Within vdW-DF-cx, rhombohedral MgZnSe$_2$ [R$\bar{3}$m, no. 166] is found to have a volume of 19.5 Å³ per atom. trigonal GaAlBP$_3$ [P3m1, no. 156] was studied in LDA (remark: doubtful: it includes the strain energy of another functional's geometry), where its formation energy equals -0.25 eV per atom. orthorhombic CrCS [Pmn2$_1$, no. 31] (uniaxially strained by -1% along [001]) was studied in PBEsol, where its longest distance from S to its first shell of neighbours equals 1.712 Å and its mean transverse strain equals 0.390 %. Within r²SCAN+rVV10, NbMoCo6 [P-6m2] is found to have a density of states within about 0.2 eV of the Fermi level of 0.941 states/eV per atom. Within r2SCAN, hexagonal lithium nitride [P6/mmm, no. 191] (uniaxially strained by -0.5% along [0001]) is found to have a volume of 11.1 Å³ per atom. When unstrained Li3N (P6/mmm) is measured, the volume is 11.36 Å³/atom (diffraction). orthorhombic TaHf$_2$NbGe$_4$ [Pmmm, no. 47] (-1.2% (001) biaxial strain) was studied in PBEsol, where its longest distance from Ge to its first shell of neighbours equals 3.103 Å and its strain normal to the (001) plane equals 1.275 %. Within PBEsol, FeCoPd2 [Fm-3m] is found to have a volume of 13.1 Å³ per atom. Within PBE, La2Y2Sc2O9 [P3m1] (on the lattice of La2Y2Lu2O9) is found to have an electron effective mass of 1.57 electron masses.